crystal, symmetry, case, method, result, experiment
TiMnFeSi, F-43m, -, r2SCAN, ΔHf -0.41 eV atom⁻¹, -
Ba₃C₂Te₂, P3̄m1, -, HSE06, calculated minimum vertical gap between the valence and conduction bands 2.81 eV, -
Mn₄AsCl₅, P2/m, -, r2SCAN+U+rVV10, mass density 3.30 g cm⁻³; E_compound − E_competing phases 33 meV atom⁻¹, -
Co₄F₁₁, P1, -, r2SCAN, volume per atom 13.5 Å³ per atom, -
ULiN₂, I4₁/amd, -, r2SCAN, mass density 8.47 g cm⁻³; E_compound − E_competing phases -55 meV atom⁻¹; cohesive energy per atom 5.58 eV atom⁻¹, -
AlNaSi₂O₆, P4̄, -, r2SCAN, volume per atom 14.2 Å³ per atom, "AlNaSi2O6 (C2/c): volume = 10.03 Å³/atom (96 K, diffraction)"
TaRh₂SbO₈, Cmm2, -, HSE06, calculated band gap Eg 2.44 eV, -
MnCa₂PoO₆, P2₁/m, -, r2SCAN+U, ΔHf -2.22 eV atom⁻¹, -
Hg₃Se₂F₂, I2₁3, -, r2SCAN+rVV10, ΔHf -0.91 eV atom⁻¹, -
Cr₃K₄O₆Cl₇, P1̄, -, r2SCAN, calculated band gap Eg 1.79 eV, -
Zn₂Ir₅MgB₂, Cmmm, -, r2SCAN, volume per atom 13.1 Å³ per atom, -
SbPO₂Cl₆, C2/m, -, HSE06, calculated minimum vertical gap between the valence and conduction bands 3.81 eV, -
(C₅H₆S₄Br)₂(Br₂)(Br₃)₂, P1̄, -, r2SCAN+D4, total magnetic moment per atom 0.00 μB/atom, -
ZrHfBr₄F₂, P2/m, -, HSE06, calculated band gap Eg 1.18 eV, -
C₂H₄O₂Se₂, P2₁, -, r2SCAN+D4, mass density 2.29 g cm⁻³; E_compound − E_competing phases 267 meV atom⁻¹, -
MoNaCs₂Cl₆ double perovskite, -, bands: r2scan, constrained RPA (on r2SCAN's bands without spin), cRPA Hubbard U for the frontier d bands 3.9 eV; Hund's exchange JH of the frontier d bands from constrained RPA 0.30 eV; frontier d-band interaction-to-bandwidth ratio U/W (cRPA) 10.81; ratio of the intersite electron-transfer energy cost to the hopping-induced orbital broadening 12.93, -
PbCuFeS3, Cc, -, r2SCAN, ΔHf -0.50 eV atom⁻¹, -
FeLi₄O₅, P1̄, -, r2SCAN, total magnetic moment per atom 0.00 μB/atom, -
MgPd2H, P6222, -, r2SCAN, "avg. E_bind of H in the lattice 0.18 eV atom⁻¹; volume expansion on H insertion, relative to the empty host 8.4 %; energy of the fully H-extracted structure relative to competing phases 57 meV atom⁻¹; hull distance of the fully H-depleted structure 57 meV atom⁻¹; mean hydrogen binding energy 0.18 eV", -
Li2Mg(CO3)2, P-1, -, "PBEsol, harmonic", "softest optical mode frequency at q = 0 in GGA-PBEsol (negative if unstable) 129 cm⁻¹; highest Γ-point phonon frequency without LO-TO splitting (PBEsol) 1477 cm⁻¹; lowest cell-doubling zone-boundary phonon frequency from PBEsol (imaginary frequencies given as negative) 57 cm⁻¹; PBEsol frequency of the most unstable phonon mode (negative, or 0 if no mode is unstable) 0 cm⁻¹; upper edge of the PBEsol phonon spectrum 1617 cm⁻¹; average phonon frequency (PBEsol) 563 cm⁻¹", -
GaSrGe, P6̄m2, -, r2SCAN, bulk modulus K 51 GPa, -
ZrMn2P2, I4/mmm, -, r2SCAN, ΔHf -0.78 eV atom⁻¹, -
Pt₂Pd₃RhSi₃, Amm2, -, PBE, calculated band gap Eg 0.00 eV, -
PbSrS₂, P4/mmm, -, r2SCAN+rVV10, mass density 5.58 g cm⁻³; E_compound − E_competing phases -3 meV atom⁻¹; cohesive energy per atom 4.39 eV atom⁻¹, -